Calculated properties

Measurements on unstrained CaMg2Sb2 (P-3m1) find a volume of 28.51 Å³/atom (diffraction). When CaMg2Sb2 (calcium magnesium antimonide) [P-3m1, No. 164] (+1.2% uniaxial deformation along [1-100]) is calculated with MACE-MPA-0+D3(BJ) (machine-learned potential), the average volume per atom is 27.7 A^3/atom.
Experimentally, NiSi2 (Fm-3m) has a volume of 13.17 Å³/atom (diffraction). When NiSi2 [Fm-3m] is calculated with LDA, the average volume per atom is 12.7 A^3/atom.
We ran PBE on GePb3 [P-4m2] and found that its average volume per atom is 38.5 A^3/atom.
When Al4AsP3 [P-4m2, No. 115] is calculated with SevenNet-l3i5 (machine-learned potential), the average volume per atom is 21.4 A^3/atom.
In experiments on Bi2O2Se (I4/mmm), the volume is 18.49 Å³/atom (diffraction). When Bi2O2Se [I4/mmm, No. 139] is calculated with PBE, the average volume per atom is 19.1 A^3/atom.
When intermetallic W2Cu [Fm-3m, No. 225] is calculated with EAM (force field), the average volume per atom is 17.2 A^3/atom.
When CNb2P MAX phase is calculated with PBEsol, the average volume per atom is 13.3 A^3/atom.
We ran SevenNet-0 (machine-learned potential) on AsBrCaMg [Pmm2, No. 25] and found that its average volume per atom is 32.9 A^3/atom.
We ran LDA on AlB2GaN4 [Pmm2, No. 25] and found that its average volume per atom is 10.3 A^3/atom.
We ran PBE on Ag2ScAlO4 (silver scandium aluminum oxide) [P-6m2, No. 187] and found that its average volume per atom is 12.8 A^3/atom.
When PbHf3C2Ge2 [Cmm2] is calculated with r2SCAN, the average volume per atom is 21.8 A^3/atom.
When Ge5Sn [P2/m, No. 10] (biaxial ε∥ = +1.2%, (001) plane) is calculated with SevenNet-l3i5 (machine-learned potential), the average volume per atom is 25.9 A^3/atom.
When RuCo2NiSi8 (ruthenium cobalt nickel silicide) [R3m, No. 160] is calculated with PBE, the average volume per atom is 13.5 A^3/atom.
When AlB7N8 [Cm, No. 8] is calculated with PBE+D3(BJ), the average volume per atom is 9.7 A^3/atom.
We ran PBEsol on TiV2NbS8 [Cmm2] and found that its average volume per atom is 18.1 A^3/atom.
When intermetallic RuRh [R-3m, No. 166] is calculated with SevenNet-0 (machine-learned potential), the average volume per atom is 14.0 A^3/atom.